{"compound": "ScCo2Sn", "space_group": "Fm-3m", "system": "+3% biaxial strain in the (001) plane, other dimensions held", "measured": "unstrained ScCo2Sn (Fm-3m): ordered moment = 0.55 μB (for Co, magnetization at 5 K)", "method": "DFT-PBEsol", "density of states within about 0.2 eV of the Fermi level [states/eV per atom]": 0.422, "mean Fermi velocity [10⁵ m/s]": 3.921, "spin polarisation near the Fermi level [%]": 72.16, "largest spin moment on one atom [μB]": 0.660, "energy relative to the unstrained cell [meV/atom]": 26.61, "mean in-plane stress, positive in tension [GPa]": 9.211}
{"compound": "Ra2SrCaBr8", "space_group": "C2/m", "method": "DFT-PBEsol", "static dielectric constant": 13.0}